{"compound": "wolframite-type MgMoO₄", "method": "r2SCAN+rVV10", "computed band gap Eg [eV]": 2.90, "observed": "MgMoO4 (C2/m): optical gap 4.97 eV (the energy at which the edge's Urbach tails converge, from 100 to 500 K, by optical absorption, on a single crystal)"}
{"compound": "orthorhombic Sr₂HfTe₄", "space_group": "No. 55", "method": "r²SCAN", "computed band gap Eg [eV]": 0.74}
{"compound": "rhombohedral ordered Ca₂NBr₀.₅I₀.₅", "space_group": "No. 166", "system": "(112̄0) facet, d_slab = 3.7 Å", "method": "HISS+SOC", "computed band gap Eg [eV]": 2.27}
{"compound": "monoclinic HgTeSe₂", "space_group": "No. 12", "method": "GW (G₀W₀@r2SCAN)", "computed band gap Eg [eV]": 1.01}
{"compound": "monoclinic La₂Zn₂CdGa₂", "space_group": "No. 12", "method": "HSE12", "computed band gap Eg [eV]": 0.00}
{"compound": "tetragonal SrZn₂InGa", "space_group": "No. 107", "system": "(100) facet, d_slab = 6.6 Å", "method": "HSE12s", "computed band gap Eg [eV]": 0.00}
{"compound": "orthorhombic ZnSn₄", "space_group": "No. 68", "system": "(010) facet, d_slab = 11.8 Å", "method": "HSE06", "computed band gap Eg [eV]": 0.00}
{"compound": "monoclinic Zn₃SeTe₂", "space_group": "No. 9", "system": "(010) facet, d_slab = 18.8 Å", "method": "PBEsol", "computed band gap Eg [eV]": 1.43}